First-principles data

## Y2ZnAl3 (space group P63/mmc)
r2SCAN results
volume: 19.9 Å³/atom

## TaNb3Te8 (space group P-6m2, #187)
r²SCAN+rVV10 results
volume: 27.5 Å³/atom

## MgGeSe3 (space group P21/m)
r²SCAN+rVV10 results
volume: 26.0 Å³/atom

## Sr(VO)2(AsO4)2 (space group P212121, #19)
r²SCAN+U results
volume: 13.1 Å³/atom

## KAsO3 (space group Pbcn, #60)
r2SCAN results
volume: 16.0 Å³/atom
observed: volume = 15.79 Å³/atom (100 K, diffraction)

## C6H26N4O10S2 (space group P-1, #2)
r²SCAN+rVV10 results
volume: 8.0 Å³/atom
observed: volume = 8.36 Å³/atom (150 K, diffraction)

## BaMgAl2Sn (space group Imm2, #44)
r2SCAN results
volume: 26.5 Å³/atom

## CuPuCl4 (space group C2/c)
r²SCAN+rVV10 results
volume: 27.0 Å³/atom

## MoOF4 (space group P21/c)
r²SCAN+rVV10 results
volume: 14.0 Å³/atom
observed: volume = 15.25 Å³/atom (diffraction)

## Cu2PdAlSe4 (space group I-42m, #121)
r2SCAN results
volume: 21.6 Å³/atom

## Mg4GaSn2 (space group I4/mmm, #139)
r2SCAN results
volume: 23.5 Å³/atom

## CsTlRuO4 (space group I-4, #82)
r²SCAN+rVV10 results
volume: 27.7 Å³/atom

## Rh7PtGa4 (space group P-1, #2)
r2SCAN results
volume: 14.0 Å³/atom

## Sr3Zn2Sn2 (space group Immm, #71)
r2SCAN results
volume: 31.0 Å³/atom

## Ti6BN3 (space group P21/m)
r2SCAN results
volume: 11.4 Å³/atom

## AuScS2 (space group C2/m)
r2SCAN results
volume: 22.4 Å³/atom